DFT results

When LaAlO3 (rhombohedral perovskite, R-3c) is measured, the band gap is 5.5 eV (single crystal, 300 K, VUV optical absorption). Calculations on trigonal LAO (P3m1) with HSEsol yield a calculated smallest direct gap of 4.123 eV.
With r2SCAN, we obtain for rhombohedral ZnCdO2 (R3m) (+1% uniaxial strain along [0001]) a calculated smallest direct gap of 0.308 eV.
Calculations on ScInO3 (R3c) with HSE06 yield a calculated smallest direct gap of 4.424 eV.
Calculations on trigonal ZnCd2S2Se (P3m1) (+3.6% uniaxial strain along [11-20], other dimensions held) with HSE06@PBE yield a calculated smallest direct gap of 1.756 eV.
Experimentally, SiO2 (P42/mnm) has an optical gap of 8.75 eV (single crystal, 290 K, optical absorption threshold). With PBE, we obtain for α-cristobalite silica a calculated smallest direct gap of 5.505 eV.
With revPBE+D3(BJ), we obtain for orthorhombic SnGe3O8 (Cmmm) (-1.2% uniaxial strain along [010]) a calculated smallest direct gap of 1.101 eV.
Calculations on CdMg5Te6 (C2) (+2% uniaxial strain along [010]) with HSE06@PBE yield a calculated smallest direct gap of 1.776 eV.
With PBE, we obtain for monoclinic TiZr2Pb3O9 (Cm) (+1.5% uniaxial strain along [001]) a calculated smallest direct gap of 2.965 eV.
With HSE06, we obtain for tetragonal HfGeTi2O8 (P422) (at 20 GPa) a calculated smallest direct gap of 2.083 eV.
In the lab, Ga2O3 (β, C2/m) shows a smallest direct gap of 4.9 eV (ARPES). With HSE06@PBE, we obtain for trigonal gallium(III) oxide (P3121) a calculated smallest direct gap of 3.459 eV.
Calculations on tetragonal GaSc2YN4 (I4/mmm) with GW (G₀W₀@PBE) yield a calculated smallest direct gap of 1.348 eV.
With LDA, we obtain for tetragonal Al2AsP (P-4m2) (-3% uniaxial strain along [001]) a calculated smallest direct gap of 1.073 eV.
With HSE06@PBE, we obtain for tetragonal ZrHfGe2O8 (I-4) (+1% biaxial strain in the (100) plane) a calculated smallest direct gap of 5.918 eV.
Calculations on trigonal AlGa2Sb3 (P3m1) (+1% biaxial strain in the (10-10) plane) with HSEsol yield a calculated smallest direct gap of 0.811 eV.
With LDA, we obtain for W4S5Se3 (Cm) (Cm order with 25% unlike pairs) a calculated smallest direct gap of 1.319 eV.
Calculations on tetragonal MgKSb (P4/nmm) with PBE0@PBE yield a calculated smallest direct gap of 2.580 eV.
Calculations on Cu2ScGaO4 (P-3m1) with vdW-DF-C09 yield a calculated smallest direct gap of 1.511 eV.
In experiments on unstrained BaTiO3 (P4mm), the smallest direct gap is 3.05 eV (298 K, optical absorption). Calculations on tetragonal BTO (P4mm) (-3% uniaxial strain along [001]) with TPSS yield a calculated smallest direct gap of 2.436 eV.
Experiment gives unstrained BaZrO3 (cubic perovskite, Pm-3m) a smallest direct gap of 4.89 eV (UV-visible transmittance). With r2SCAN, we obtain for cubic barium zirconate (Pm-3m) (+3% biaxial strain in the (001) plane) a calculated smallest direct gap of 3.661 eV.
With LDA, we obtain for rhombohedral WSTe (R3m) (at 4 GPa) a calculated smallest direct gap of 1.318 eV.
Calculations on pyrochlore yttrium hafnate (Fd-3m) (-1% biaxial strain in the (001) plane) with PBEsol yield a calculated smallest direct gap of 3.072 eV.
Calculations on trigonal Ga4Se3S (P3m1) with PBE yield a calculated smallest direct gap of 0.900 eV.
With rev-vdW-DF2, we obtain for a 2D sheet of MoWSe4 a calculated smallest direct gap of 1.507 eV.
In the lab, unstrained ZnSe (F-43m) shows a band gap of 2.58 eV (298 K). Calculations on zinc selenide (+2% biaxial strain in the (111) plane) with PBE+D3(BJ) yield a calculated smallest direct gap of 1.105 eV.
Calculations on CuAu-ordered AlGaN2 with PBEsol yield a calculated smallest direct gap of 2.798 eV.
With HSE06@PBE, we obtain for orthorhombic AlGa2As3 (Imm2) a calculated smallest direct gap of 1.378 eV.
As measured, SbNbO4 (Pna21) has a band gap of 3.1 eV (powder, diffuse reflectance). Calculations on orthorhombic SbNbO4 (Cmmm) with PBEsol yield a calculated smallest direct gap of 0.397 eV.
Calculations on orthorhombic AlGaPAs (Pmm2) (-2.4% uniaxial strain along [010]) with LDA yield a calculated smallest direct gap of 1.078 eV.
Calculations on trigonal Sc2InN3 (P-3m1) (on the lattice of YSc2N3) with HSE06 yield a calculated smallest direct gap of 3.272 eV.
In experiments on unstrained SiC (cubic, F-43m), the smallest direct gap is 6.0 eV (300 K). Calculations on 8H-silicon carbide (+0.75% uniaxial strain along [11-20]) with GFN1-xTB (tight binding) yield a calculated smallest direct gap of 2.835 eV.
Calculations on rhombohedral Pb2Pd3S2 (R-3m) (+1% uniaxial strain along [11-20]) with PBE (remark: doubtful: the gap is so narrow that the bands may be crossed or inverted) yield a calculated smallest direct gap of 0.231 eV.
In the lab, GaN (wurtzite, P63mc) at ambient pressure shows a band gap of 3.42 eV. With HSE06, we obtain for hexagonal gallium nitride (P63/mmc) (at 10 GPa) a calculated smallest direct gap of 3.230 eV.